Computed values

r²SCAN+U+rVV10 predicts that the (100) Mn(OH)Cl surface (#62) (outermost layer OHCl, subsurface Mn, from the bulk band edges) has an ionization potential of 6.30 eV. r²SCAN+rVV10 predicts that the (100) surface of CrTe3 (P21/c) (ending in Te over 2 Te, from the bulk band edges) has an ionization potential of 5.21 eV. r²SCAN predicts that the (0001) CaZrO3 surface (#148) (outermost layer Ca, subsurface 3 O, from the bulk band edges) has an ionization potential of 4.45 eV. HSE predicts that the (210) Mg3HgSe4 surface (#215) (outermost layer half a layer of Mg, subsurface Se, Mg (out of MgHg) and Se, from the bulk band edges) has an ionization potential of 6.99 eV. r²SCAN gives the (100) surface of Ba2DyNbO6 (Fm-3m) (ending in O over 2 Ba, from the bulk band edges) (remark: 4f levels left out) an ionization potential of 4.32 eV. r²SCAN gives the (100) InAl3P4 surface (#215) (outermost layer Al (out of InAl), subsurface 2 P, from the bulk band edges) an ionization potential of 6.30 eV. HSE gives the (111) Sr2CoTaO6 surface (#225) (outermost layer half a layer of Co, subsurface SrO3, from the bulk band edges) an ionization potential of 5.88 eV. r²SCAN predicts that the (001) CuMgZnF6 surface (#102) (outermost layer CuF2, subsurface MgF2, from the bulk band edges) has an ionization potential of 5.94 eV. HSE predicts that the (114) AgIn3P2Se2 surface (#115) (outermost layer AgIn3P2Se2, subsurface AgIn3P2Se2, from the bulk band edges) has an ionization potential of 5.61 eV. r²SCAN predicts that the (110) Ge2ON2 surface (#36) (outermost layer GeN, subsurface O, from the bulk band edges) has an ionization potential of 7.28 eV. HSE predicts that the (101) BaPr2MnS5 surface (#140) (outermost layer half a layer of S, subsurface S and Pr, from the bulk band edges) (remark: 4f levels left out) has an ionization potential of 6.00 eV. HSE predicts that the (10-10) SrIr2P2 surface (#154) (outermost layer P, subsurface Sr, from the bulk band edges) has an ionization potential of 3.40 eV. HSE predicts that the (100) Ba3CaO4 surface (#38) (outermost layer Ba2O2, subsurface BaCaO2, from the bulk band edges) has an ionization potential of 3.31 eV. HSE gives the (110) In2Ti2O7 surface (#12) (outermost layer O, subsurface O and In, from the bulk band edges) an ionization potential of 8.47 eV. r²SCAN+rVV10 predicts that the (001) MgZnSe2 surface (#115) (outermost layer half a layer of Zn, subsurface Se, from the bulk band edges) has an ionization potential of 6.15 eV. r²SCAN+rVV10 predicts that the (100) Ba4Si2Te5Se3 surface (#1) (outermost layer Se (out of TeSe), subsurface Ba2SiTe2 and 2 Se, from the bulk band edges) has an ionization potential of 5.31 eV. HSE gives the (010) ZnFe2(SeO3)4 surface (#7) (outermost layer 2 O, subsurface Se, from the bulk band edges) an ionization potential of 8.17 eV. HSE gives the (101) surface of La2MoO6 (I41/acd) (ending in O over half a plane of O, La and Mo, from the bulk band edges) an ionization potential of 6.96 eV. r²SCAN+rVV10 predicts that the (001) Sn2S3 surface (#11) (outermost layer Sn, subsurface S, from the bulk band edges) has an ionization potential of 4.93 eV. Measurements on Sn2S3 (Pnma) find an ionisation energy of 4.66 eV (single crystal, XPS valence band edge and secondary electron cutoff). HSE predicts that the (021) surface of AgZnPO4 (P21/c) (ending in ZnO over AgO2, from the bulk band edges) has an ionization potential of 7.32 eV. HSE predicts that the (100) LaSiAs3 surface (#33) (outermost layer 2 As, subsurface Si, from the bulk band edges) has an ionization potential of 4.64 eV. r²SCAN predicts that the (10-11) surface of Ca5P3H (P63/mcm) (ending in half a plane of Ca2H over P, from the bulk band edges) has an ionization potential of 3.09 eV. r²SCAN predicts that the (100) Rb3NaTiO4 surface (#14) (outermost layer Rb, subsurface O, from the bulk band edges) has an ionization potential of 3.40 eV. HSE gives the (101) melilite-type Y2Be2GeO7 surface (outermost layer Y, subsurface O, from the bulk band edges) an ionization potential of 7.52 eV. r²SCAN gives the (101) K6Pb2O5 surface (#2) (outermost layer O, subsurface 2 K, from the bulk band edges) an ionization potential of 2.60 eV. r²SCAN predicts that the (021) GaAl7N8 surface (#8) (outermost layer GaAl3N4, subsurface Al4N4, from the bulk band edges) has an ionization potential of 6.15 eV. HSE predicts that the (110) Zn2SnGeAs4 surface (#82) (outermost layer As, subsurface ZnGe, from the bulk band edges) has an ionization potential of 5.31 eV. HSE gives the (100) NaLaTiO4 surface (#129) (outermost layer NaLaTiO4, subsurface NaLaTiO4, from the bulk band edges) an ionization potential of 5.75 eV. HSE predicts that the (101) RuSi4P4 surface (#1) (outermost layer Si, subsurface P, from the bulk band edges) has an ionization potential of 5.87 eV. HSE predicts that the (001) CaGe4O9 surface (#5) (outermost layer O, subsurface Ge, from the bulk band edges) has an ionization potential of 9.03 eV. HSE predicts that the (013) NbIrS4 surface (#31) (outermost layer S, subsurface S (out of IrS2), half a layer of S, Nb (out of Nb2S), S, IrS, NbS and S, from the bulk band edges) has an ionization potential of 6.34 eV. HSE gives the (111) BaSe surface (#221) (outermost layer half a layer of Ba, subsurface Se, from the bulk band edges) an ionization potential of 3.95 eV. Measurements on BaSe (cubic, Fm-3m) find an ionisation energy of 4.7 eV (298 K, photoelectric threshold).